DFT results

ZrC (P63/mmc) by DFT-PBE -> atomic volume 13.8 Å3/atom; vs experimental value: ZrC (Fm-3m): volume = 12.98 Å³/atom (298 K, diffraction)
Cs4SnF6 (C2) by hybrid DFT (HSE06) -> computed band gap 5.24 eV
tetragonal Hg2RbF6 (P4/m, no. 83) by DFT (r2SCAN) -> shear elastic modulus 19 GPa, Young's modulus 39.4 GPa
triclinic Ta2Hf3O11 (P-1, no. 2) by DFT (r2SCAN) -> ρ_calc 9.58 g/cm3, E_coh 7.45 eV atom⁻¹
monoclinic Co2ZnO3 (Cc, no. 9) by DFT (r2SCAN) -> formation energy -1.27 eV atom⁻¹
NaU2Br6 (P-3) by r²SCAN+rVV10 -> shear elastic modulus 16 GPa, Young's modulus 42 GPa
orthorhombic ZnNi3Lu2Si4 (Ibam, no. 72) by DFT-PBE -> atomic volume 15.0 Å3/atom
monoclinic LaCoAlCmO6 (P21, no. 4) by r²SCAN+U -> maximum local moment m_max 6.43 μ_B, μ_0M_s 0.00 T, E(lowest non-FM order) − E(FM) -6 meV per magnetic atom
tetragonal Sn2Ba3O5S2 (I4/mmm, no. 139) by hybrid DFT (HSE06) -> computed lowest direct bandgap 1.58 eV
trigonal IrTl2LiF6 (P-3m1, no. 164) by DFT (r2SCAN) -> ρ_calc 7.75 g/cm3, formation energy with respect to competing phases 51 meV atom⁻¹, E_coh 3.87 eV atom⁻¹
rhombohedral NbSn2ScO6 (R3, no. 146) by r²SCAN+rVV10 -> atomic volume 16.4 Å3/atom
crocoite (CrPbO4) by DD-r²SCANH with spin-orbit coupling -> computed band gap 3.35 eV; vs experimental value: band gap = 2.3 eV
tetragonal Al2Yb3O5F2 (I4/mmm, no. 139) by DFT (r2SCAN) -> net magnetic moment μ 0.00 μB/atom
hexagonal VLu6Sb2 (P-62m, no. 189), double counting: fixed, kelvin: 600 by PBEsol+DMFT at 600 K with a fixed double counting, paramagnetic -> DMFT-calculated electronic gap of the paramagnet 0.0 eV, DMFT quasiparticle mass enhancement m*/mb 1.4, DMFT-calculated electronic heat capacity coefficient per f.u. 45.5 mJ/(mol K²), maximum persistent local moment μ_loc (one Cartesian component, paramagnetic DMFT) 1.1 μ_B, largest equal-time local moment ⟨m_z²⟩^(1/2) from dynamical mean-field theory (DMFT) 2.23 μ_B
Rb2WS4 (Ama2) by r²SCAN+rVV10 -> ρ_calc 3.56 g/cm3, formation energy with respect to competing phases 53 meV atom⁻¹, E_coh 4.31 eV atom⁻¹
triclinic CuS2Br6 (P-1, no. 2) by r²SCAN+rVV10 -> formation energy -0.13 eV atom⁻¹
MoFe4Si3 (Im-3m) by DFT-PBE -> atomic volume 11.4 Å3/atom
Sr2CaAs4 (Fdd2), start: r²SCAN by G0W0 from r²SCAN -> smallest direct quasiparticle gap from G0W0 on top of r2SCAN 1.56 eV, offset of the smallest direct gap above the band gap in G0W0 starting from r2SCAN 0.25 eV
Li3CrN2 (Ibam) by DFT (r2SCAN) -> net magnetic moment μ 0.00 μB/atom
monoclinic Be2CaF6 (P2, no. 3) by hybrid DFT (HSE06) -> computed band gap 10.07 eV
triclinic Hg2AgCsI6 (P1, no. 1) by r²SCAN+rVV10 -> shear elastic modulus 4 GPa, Young's modulus 10 GPa
rhombohedral CrFe4Ba3O12 (R3, no. 146) by r²SCAN+U -> net magnetic moment μ 0.00 μB/atom
rhombohedral NaScC2O6 (R-3, no. 148) by DFT (r2SCAN) -> shear elastic modulus 35 GPa, Young's modulus 88 GPa
orthorhombic InZnLi3Si2 (Pmm2, no. 25) by HSE06 with spin-orbit coupling -> computed band gap 0.20 eV